{"formula": "CrNbS4", "sg": "P-6m2", "case": "at 4 GPa", "xc": "revPBE+SOC", "remark": "doubtful", "average DOS within approximately ±0.2 eV of the Fermi level [states/eV per atom]": 0.468}
{"formula": "rock-salt AlN", "xc": "GGA-PBEsol", "theoretical energy gap [eV]": 4.4, "experiment": "AlN (P63mc): band gap = 6.1 eV"}
{"formula": "ordered MgGa0.5Al1.5O4", "sg": "Cm", "case": "-2.4% strain applied along the [010] axis", "xc": "MACE-MPA-0+D3(BJ) (machine-learned potential)", "elastic strain energy [meV atom⁻¹]": 2.551, "applied uniaxial stress (σ > 0 for tension) [GPa]": -3.403}
{"formula": "Zn2EuPAs", "sg": "P3m1", "xc": "GGA-PBEsol", "average volume per atom [Å³/atom]": 20}
{"formula": "ilmenite-type MnGeO3", "xc": "WC", "total magnetic moment per atom [μ_B/atom]": 0.0}
{"formula": "Al3As2Sb", "sg": "I-4m2", "xc": "PET-MAD-S 1.6 (machine-learned potential)", "incompressibility [GPa]": 61}
{"formula": "InAuZnO4", "sg": "R3m", "case": "lattice fixed to that of ZnAuGaO4", "xc": "GGA-PBEsol", "⟨d_NN⟩ [Å]": 2.007, "⟨d_NN⟩ (In site, 5-fold coordination) [Å]": 2.038}
{"formula": "cubic VC", "xc": "LDA", "average volume per atom [Å³/atom]": 9, "experiment": "volume = 9.14 Å³/atom (diffraction)"}
{"formula": "SiPdGe", "sg": "P4/nmm", "xc": "r²SCAN", "average volume per atom [Å³/atom]": 16}
{"formula": "PdCuNa4F8", "sg": "P-1", "case": "(100) in-plane biaxial strain of +1.6%, no out-of-plane cell relaxation", "xc": "vdW-DF-cx", "total magnetic moment per atom [μ_B/atom]": 0.1}
{"formula": "NiTi2S2Se2", "sg": "Cm", "xc": "GGA-PBE", "remark": "doubtful: it includes the strain energy of another functional's geometry", "formation enthalpy [eV/atom]": -1.0}
{"formula": "Co3Ti3GeSi2", "sg": "P-62m", "xc": "GGA-PBEsol", "average DOS within approximately ±0.2 eV of the Fermi level [states/eV per atom]": 0.740}
{"formula": "SnHfPb2O6", "sg": "I4mm", "xc": "GGA-PBEsol", "average volume per atom [Å³/atom]": 14}
{"formula": "HfGa4O8", "sg": "C2/m", "xc": "GFN1-xTB (tight binding)", "lowest q = 0 optical phonon frequency ν_opt (minus sign if imaginary) [1/cm]": -35.17}
{"formula": "rutile GeO2", "sg": "P42/mnm", "case": "2.5 GPa", "xc": "GGA-PBEsol", "low-frequency dielectric constant": 14, "experiment": "GeO2 (P42/mnm) at ambient pressure: static permittivity = 14.5 (single crystal, in the basal plane, infrared reflectance)"}
{"formula": "NbS2", "case": "freestanding sheet", "xc": "GGA-PBEsol", "average DOS within approximately ±0.2 eV of the Fermi level [states/eV per atom]": 0.839, "average in-plane Young's modulus of the sheet [N/m]": 94.30}
{"formula": "CsGeCl3", "sg": "Pm-3m", "case": "lattice fixed to that of CsGeBr3", "xc": "GGA-PBEsol", "theoretical energy gap [eV]": 1.3}
{"formula": "cinnabar-type HgTe", "case": "+1% biaxial strain parallel to (0001)", "xc": "r²SCAN", "remark": "doubtful", "average ε_∞": 11.59, "polarization-averaged long-wavelength refractive index": 3.404, "experiment": "unstrained HgTe (F-43m): electronic permittivity = 14 (reststrahlen reflectivity), refractive index = 3.7"}
{"formula": "Sn3CuAu2", "sg": "C2/m", "case": "-2.4% biaxial strain parallel to (100)", "xc": "PET-MAD-S 1.6 (machine-learned potential)", "elastic strain energy [meV atom⁻¹]": 9.673, "direction-averaged in-plane stress σ_ip (positive for tension) [GPa]": -3.100}
{"formula": "SnTi4C3Ge2", "sg": "P3m1", "xc": "GGA-PBE", "average DOS within approximately ±0.2 eV of the Fermi level [states/eV per atom]": 0.537}
{"formula": "YN", "sg": "Fm-3m", "case": "lattice fixed to that of InN", "xc": "r²SCAN", "remark": "without LO-TO splitting", "maximum zone-center phonon frequency (no LO-TO splitting) [1/cm]": 290}
{"formula": "ordered Sn1.5Ge1.5As4", "sg": "R-3m", "case": "1 GPa", "xc": "GGA-PBE", "average volume per atom [Å³/atom]": 25}
{"formula": "Al2Ga5LaO12", "sg": "R3", "xc": "vdW-DF", "theoretical energy gap [eV]": 2.8}
{"formula": "ordered Ba0.5Ca0.5Zr0.5Ti0.5O3", "sg": "F-43m", "case": "lattice fixed to that of BaSrZrTiO6", "xc": "GGA-PBEsol", "⟨d_NN⟩ [Å]": 2.157, "⟨d_NN⟩ (Ca site, 12-fold coordination) [Å]": 2.864}